AuLiCl2 (space group R-3m) by PBE+D3 → theoretical energy gap 0.8 eV
hexagonal FeSe (space group P63/mmc), +0.75% biaxial strain in the (0001) plane by PBE → volume per atom 16 Å3/atom; vs measured: unstrained FeSe (P63/mmc): volume = 17.02 Å³/atom (diffraction)
MoWSe2Te2 (space group P21/m), +2.25% uniaxial strain along [100] by PBE+D3(BJ) → length of lattice vector a 6.399 Å, b-axis lattice constant 3.272 Å, c-axis lattice parameter 13.20 Å, calculated density 8.454 g/cm^3, average nearest-neighbor distance 2.612 Å, shortest Se nearest-neighbour distance 2.499 Å
V3Ta3N4 (space group P4mm) by vdW-DF (remark: doubtful: it includes the strain energy of another functional's geometry) → ΔH_f -1.0 eV per atom
Al2GaN3 (space group P3m1), on the lattice of InAl2N3 by LAK → theoretical minimum direct band gap 2.920 eV; vs measured: Al2GaN3 (alloy, P63mc): band gap = 4.87 eV (film, optical transmittance and reflectance)
Al4P3N (space group P-43m) by PBE → conduction-band effective mass 0.21 mₑ
AgCu3Ru2S6 (space group C2/m) by PBE → DOS near E_F (about ±0.4 eV) 0.672 states/eV per atom
AlB5N6 (space group Amm2), at 4 GPa by PBE0@PBE → theoretical energy gap 5.4 eV
Hg2SbCl (space group R3m) by revPBE → DOS near E_F (about ±0.2 eV) 0.185 states/eV per atom, mean magnitude of the group velocity on the Fermi surface 3.194 10⁵ m/s
Ba8NBi4F (space group C2/m), -0.5% uniaxial strain along [001] by AM05 → E(ε) − E(0) 0.166 meV per atom, σ (uniaxial, tension positive) -0.288 GPa
Cs3Sb (space group Fm-3m), at 2 GPa by LDA → volume per atom 39 Å3/atom
PtNiGe (space group Amm2) by MACE-MPA-0 (machine-learned potential) → incompressibility 168 GPa
YTaO4 (space group Cmmm) by PBE → theoretical minimum direct band gap 2.687 eV; vs measured: YTaO4 (C2/c): optical gap = 5.0 eV (single crystal, absorption edge from Tauc plots of polarized transmittance)
Zr2CO (space group R-3m) by revTPSS (remark: doubtful: it includes the strain energy of another functional's geometry) → ΔH_f -1.9 eV per atom
2H-zinc selenide by WC → theoretical energy gap 1.2 eV; vs measured: band gap = 2.8 eV (wurtzite, 0 K, direct)
AlGa2ScN4 (space group P-42m) by PET-OMat-S (machine-learned potential) → volume per atom 12 Å3/atom
ZnPb3O4 (space group P4mm), +1% uniaxial strain along [100] by PBE+D3 → volume per atom 19 Å3/atom
C14 NbCo2 (space group P63/mmc) by PBE → calculated density 9.139 g/cm^3, average nearest-neighbor distance 2.501 Å, length of lattice vector a 4.784 Å, c-axis lattice parameter 7.729 Å, mean Co-site bond distance (CN = 6) 2.390 Å
CdGe2SnO5 (space group P3m1) by rVV10 → calculated density 5.585 g/cm^3, average nearest-neighbor distance 2.133 Å, length of lattice vector a 3.361 Å
Sb4SeS (space group P-3m1) by r2SCAN+D3(BJ) → volume per atom 27 Å3/atom
Hf2InKO6 (space group P4/mmm) by r2SCAN → conduction-band effective mass 0.37 mₑ
ordered Sb2S1.5Se1.5 (space group Pm) by PET-MAD-S 1.6+D3(BJ) (machine-learned potential) → ΔH_f -0.3 eV per atom
Hf3Ti5N8 (space group P2/m), +1% biaxial strain in the (001) plane by r2SCAN+rVV10 → DOS near E_F (about ±0.4 eV) 0.393 states/eV per atom
CuLiSi (space group P-62m) by PBEsol → elastic constant C33 127.9 GPa, elastic constant C44 37.00 GPa, Poisson's ratio from the Hill-averaged bulk and shear moduli 0.315, isotropic aggregate V_P 5.817 km s⁻¹, polycrystalline shear wave velocity 3.021 km s⁻¹, Debye temperature from elastic constants 420.7 K
MoReC2Te2 (space group P2/m) by LDA → volume per atom 17 Å3/atom
SrTi2GeO6 (space group P4/mmm) by LDA (remark: doubtful: it includes the strain energy of another functional's geometry) → ΔH_f -3.0 eV per atom
AlInO3 (space group C2/m) by MACE-MPA-0 (machine-learned potential) → lowest optical-branch frequency at the BZ center (negative for an imaginary mode) -29.69 1/cm
Ta3NbO10 (space group Amm2), +1.5% uniaxial strain along [100], other dimensions held by CHGNet 0.3.0 (machine-learned potential) → E(ε) − E(0) 2.166 meV per atom, σ (uniaxial, tension positive) 2.800 GPa
Ag3SbO3 (space group I-43m), on the lattice of Na3SbO3 by PBEsol (remark: doubtful: the gap is so narrow that the bands may be crossed or inverted) → theoretical minimum direct band gap 0.017 eV
In4Te2SeS, isolated sheet, -0.75% uniaxial strain along a shortest lattice vector by PBEsol → theoretical energy gap 0.9 eV
rocksalt tantalum carbide (space group Fm-3m), -3% biaxial strain in the (001) plane by r2SCAN+rVV10 → DOS near E_F (about ±0.2 eV) 0.283 states/eV per atom, mean magnitude of the group velocity on the Fermi surface 10.53 10⁵ m/s, E(ε) − E(0) 61.94 meV per atom, average of the two in-plane principal stresses (tension taken as positive) -31.79 GPa
ordered MoS0.75Se1.25 (space group Pm), -0.5% uniaxial strain along [100] by PBE+D3(BJ) → maximum distance from S to its first-shell neighbors 2.404 Å, average lateral strain 0.095 %